{"compound": "Al8P3As5", "space_group": "Amm2", "method": "DFT (r2SCAN)", "heat of formation [eV per atom]": -0.67}
{"compound": "rock-salt NaBr", "space_group": "No. 225", "measured": "electronic permittivity = 2.64 (square of refractive index), refractive index = 1.6412 (at 589.3 nm)", "method": "DFT (PBEsol)", "average high-frequency dielectric constant": 2.937, "static refractive index n(0) averaged over directions": 1.714, "refractive index difference ne − no": 0.000}
{"compound": "Ag5CuSn2", "space_group": "Pmm2", "system": "-1.5% uniaxial strain along [100]", "method": "MACE-MPA-0 (machine-learned potential)", "volume per atom [A^3/atom]": 18.6}
{"compound": "InAgO", "space_group": "Cmme", "method": "AM05", "computed Eg [eV]": 0.00}